Simulation summary

DFT (r2SCAN) gives AuPb2PdY4 (Pm, monoclinic) (1/1 superlattice) a density ρ of 8.500 g/cm³, an avg. NN distance r_NN of 3.002 Å, an a-axis length of 6.130 Å, a b-axis length of 4.487 Å, a lattice parameter c of 8.144 Å and an angle between the a and c axes of the conventional cell of 110.6 degrees. hybrid DFT (HSE06) predicts that BeHgSiGeAs4 (I-4) (1 + 1 superlattice) has a density ρ of 5.811 g/cm³, an avg. NN distance r_NN of 2.357 Å, an a-axis length of 5.621 Å, a lattice parameter c of 11.04 Å, an average distance d_avg from Si to the 4 nearest atoms of 2.357 Å and an average distance d_avg from Ge to the 4 nearest atoms of 2.462 Å. DFT (r2SCAN) predicts that Ni6PdPt (P-6m2, hexagonal) (1/1 superlattice) has a density ρ of 11.39 g/cm³, an avg. NN distance r_NN of 2.527 Å, an a-axis length of 5.142 Å, a lattice parameter c of 4.162 Å, an average distance d_avg from Pt to the 12 nearest atoms of 2.574 Å and an average distance d_avg from Pd to the 12 nearest atoms of 2.574 Å. DFT (r2SCAN) gives Ta5Nb5Mn2 (Pmmm) (1 + 1 superlattice) a density ρ of 12.20 g/cm³, an avg. NN distance r_NN of 2.716 Å, an a-axis length of 3.217 Å, a b-axis length of 4.616 Å, a lattice parameter c of 13.55 Å and an average distance d_avg from Nb to the 14 nearest atoms of 2.986 Å. hybrid DFT (HSE06) predicts that Sr2OTe (P4/nmm) has a density ρ of 4.851 g/cm³, an avg. NN distance r_NN of 2.657 Å, an a-axis length of 4.784 Å, a lattice parameter c of 9.538 Å and an average Sr nearest-neighbor distance of 2.439 Å. DFT (PBEsol) predicts that Co6TaTi (P4/nmm, tetragonal) (2/2 superlattice) has a density ρ of 10.51 g/cm³, an a-axis length of 3.583 Å and an average distance d_avg from Ta to the 12 nearest atoms of 2.547 Å. DFT (r2SCAN) predicts that PbCdSTe (R3m) has a density ρ of 6.057 g/cm³, an avg. NN distance r_NN of 2.712 Å, an a-axis length of 4.860 Å, a lattice parameter c of 19.27 Å and an average distance d_avg from Pb to the 4 nearest atoms of 2.870 Å. DFT (r2SCAN) predicts that LaZnAlGaGe (P4mm) (2 + 2 superlattice) has a density ρ of 6.198 g/cm³, an avg. NN distance r_NN of 2.659 Å, an a-axis length of 4.368 Å, a lattice parameter c of 20.98 Å, an average distance d_avg from Al to the 8 nearest atoms of 2.842 Å and an average distance d_avg from Ga to the 8 nearest atoms of 2.833 Å. DFT (r2SCAN) gives BiCdHSr (P4/nmm, tetragonal) a density ρ of 7.000 g/cm³, an avg. NN distance r_NN of 2.791 Å, an a-axis length of 4.579 Å and an average distance d_avg from Sr to the 4 nearest atoms of 2.575 Å. DFT (r2SCAN) gives MgPd2Si2Sr (P-3m1, trigonal) a density ρ of 5.435 g/cm³, an avg. NN distance r_NN of 2.665 Å, an a-axis length of 4.275 Å, a lattice parameter c of 7.354 Å and an average distance d_avg from Pd to the 7 nearest atoms of 2.615 Å. DFT (r2SCAN) predicts that GaLiNiRu (F-43m, cubic) has a density ρ of 8.126 g/cm³, an avg. NN distance r_NN of 2.503 Å, an a-axis length of 5.782 Å and an average distance d_avg from Ru to the 8 nearest atoms of 2.503 Å. DFT (PBEsol) predicts that Co2Ni2SiSn (Pmc21, orthorhombic) (1/1 superlattice) has a density ρ of 8.861 g/cm³, an avg. NN distance r_NN of 2.351 Å, an a-axis length of 3.789 Å, a b-axis length of 7.386 Å, a lattice parameter c of 5.117 Å and an average distance d_avg from Si to the 10 nearest atoms of 2.450 Å. DFT (r2SCAN) gives Ru3AsP (P3m1) (1 + 1 superlattice) a density ρ of 9.345 g/cm³, an avg. NN distance r_NN of 2.361 Å, an a-axis length of 3.869 Å, a lattice parameter c of 5.608 Å, an average distance d_avg from P to the 7 nearest atoms of 2.423 Å and an average distance d_avg from As to the 7 nearest atoms of 2.466 Å. DFT (r2SCAN) gives delafossite AgAlO2 (R-3m, rhombohedral) a density ρ of 6.299 g/cm³, an avg. NN distance r_NN of 1.965 Å, an a-axis length of 2.879 Å, a lattice parameter c of 18.38 Å and an average distance d_avg from Ag to the 2 nearest atoms of 2.110 Å. In experiments on it, a = 2.89, c = 18.27 Å (3-layer polytype, powder). hybrid DFT (HSE06) gives Al2Ga2Se3STe2 (Pm) (2 + 2 superlattice) a density ρ of 4.207 g/cm³, an avg. NN distance r_NN of 2.407 Å, an a-axis length of 7.290 Å, a b-axis length of 7.275 Å, a lattice parameter c of 10.69 Å and an angle between the a and c axes of the conventional cell of 91.58 degrees. hybrid DFT (HSE06) gives ordered Mg0.5Zn0.5O (P3m1, trigonal) (1/1 superlattice) a density ρ of 4.255 g/cm³, an avg. NN distance r_NN of 1.975 Å, an a-axis length of 3.266 Å, a lattice parameter c of 5.141 Å, an average distance d_avg from Zn to the 4 nearest atoms of 1.984 Å and an average distance d_avg from Mg to the 4 nearest atoms of 1.970 Å.